First-principles data

ordered GaP0.6As0.4 [R3m] by DFT (PBE) => B0 70 GPa
K8SeO3 [Pm-3m] by DFT (PBE) => B0 22 GPa
CdSCl [P21/m] by PET-OMat-S+D3(BJ) (machine-learned potential) => B0 51 GPa
Mo3Ni [Pm-3m] by DFT (PBEsol) => B0 264 GPa
Be2ZnCd3O6 [P1] by SevenNet-0+D3(BJ) (machine-learned potential) => B0 122 GPa
Ag2BiGaO4 [P-3m1] by DFT (PBEsol) => B0 110 GPa
ordered Ga0.5Al0.5P [R3m], on the lattice of GaAlAs2 by PET-OMat-S+D3(BJ) (machine-learned potential) => B0 47 GPa
ScGaAlN3 [I4mm] by PET-MAD-S 1.6+D3(BJ) (machine-learned potential) => B0 232 GPa
Y2ScAlN4 [P2/m] by PET-OMAD-S+D3(BJ) (machine-learned potential) => B0 188 GPa
CdZnIn4O8 [F-43m] by MACE-MPA-0+D3(BJ) (machine-learned potential) => B0 137 GPa
K2CdZnBi2 [P-6m2] by WC => B0 22 GPa
cubic TaC by DFT (PBEsol) => B0 346 GPa [experiment: bulk modulus = 344 GPa (room-temperature experiment of Brown et al. 1966)]